With GFN1-xTB (tight binding), we obtain for In4N3As (Pmm2) (remark: without LO-TO splitting) a highest-frequency Γ mode without LO–TO splitting of 434 1/cm.

Calculations on rhombohedral InGaO3 (R3c) ((0001) plane strained biaxially by -0.75%) with DFT (PBEsol) (remark: without LO-TO splitting) yield a highest-frequency Γ mode without LO–TO splitting of 642 1/cm.

Calculations on tetragonal K3AuI2 (I4/mmm) with r2SCAN meta-GGA (remark: without LO-TO splitting) yield a highest-frequency Γ mode without LO–TO splitting of 122 1/cm.

Calculations on beta-zirconium(IV) molybdate (uniaxial [100] strain of +2%) with DFT (PBEsol) (remark: without LO-TO splitting) yield a highest-frequency Γ mode without LO–TO splitting of 998 1/cm.

Calculations on cubic Rb3TeF (Pm-3m) ((001) plane strained biaxially by +1%) with DFT (PBEsol) (remark: without LO-TO splitting) yield a highest-frequency Γ mode without LO–TO splitting of 195 1/cm.

Calculations on orthorhombic ordered HgSe0.6Te0.4 (Imm2) with SevenNet-0+D3(BJ) (machine-learned potential) (remark: without LO-TO splitting) yield a highest-frequency Γ mode without LO–TO splitting of 162 1/cm.

With DFT (PBEsol), we obtain for orthorhombic Al3PAs2 (Cmc21) (remark: without LO-TO splitting) a highest-frequency Γ mode without LO–TO splitting of 420 1/cm.

Calculations on gamma′-gallium monoselenide with r²SCAN+D3(BJ) (remark: without LO-TO splitting) yield a highest-frequency Γ mode without LO–TO splitting of 311 1/cm. As measured, GaSe (R-3m) has a highest zone-centre phonon of 308 cm⁻¹ (film, 75 nm, Raman).